Computed values

BP$_2$Ru$_3$Ti$_3$ (P-62m, hexagonal) by PET-OMat-S (machine-learned potential) => G$_H$ 97.24 GPa, Hill-averaged Young's modulus 251.9 GPa, C11 357.4 GPa, C12 133.7 GPa, C13 163.1 GPa, C33 237.3 GPa
AuNbTa$_2$ (P4/mmm, tetragonal) by TM => average volume per atom 17.6 A^3/atom
GaH$_4$Rb (F-43m, cubic), -0.5% (111) biaxial strain by PBE0 => computed minimum direct band gap 6.812 eV
EuIr$_2$Ti$_2$ (I4/mmm, tetragonal) by DFT-PBEsol => near-Fermi-level density of states (DOS, window half-width ≈ 0.2 eV) 1.431 states/eV per atom, spin polarization near E$_F$ 43.36 %, G$_H$ 30.94 GPa, Hill-averaged Young's modulus 86.47 GPa, C11 163.8 GPa, C12 134.7 GPa
Hf$_4$Si$_4$TaW$_3$ (I-42m, tetragonal) by DFT-HSE06 => computed energy gap 0.00 eV
PbSe$_3$Sr$_2$ (P-3m1, trigonal) by PBEsol on HSE06 bands + SOC => isotropically averaged electron mobility μ$_e$ at room temperature 64.77 cm2/V·s, electron mobility (⊥ c, 300 K) 79.07 cm2/V·s, 300 K electron mobility along the crystallographic c-axis 36.16 cm2/V·s
Cd$_2$Hg$_2$Se$_3$Te (Pm, monoclinic) by DFT-r2SCAN => formation energy -0.47 eV/atom
Li2CdBr4 (P-42m) by PBEsol+U+D3(BJ)-ATM => conduction-band effective mass 0.31 m₀
ordered Mo$_{0.375}$W$_{0.625}$ (Cmmm, orthorhombic) by BLYP => near-Fermi-level density of states (DOS, window half-width ≈ 0.2 eV) 0.482 states/eV per atom
27R-silicon carbide, +1.5% strain applied along the [1-100] axis by MACE-MPA-0 (machine-learned potential) => average volume per atom 10.7 A^3/atom [expt.: unstrained SiC (27-layer polytype, R3m): volume 10.34 Å³/atom (diffraction)]
Au$_2$InSb$_2$Sn (R3m, rhombohedral) by OFR2 (remark: doubtful: it relaxed to a cell whose proportions differ from the given one's by over 8%) => average volume per atom 25.2 A^3/atom
Mo2GaC MAX phase (P63/mmc) by DFT-HSE06 => average volume per atom 13.1 A^3/atom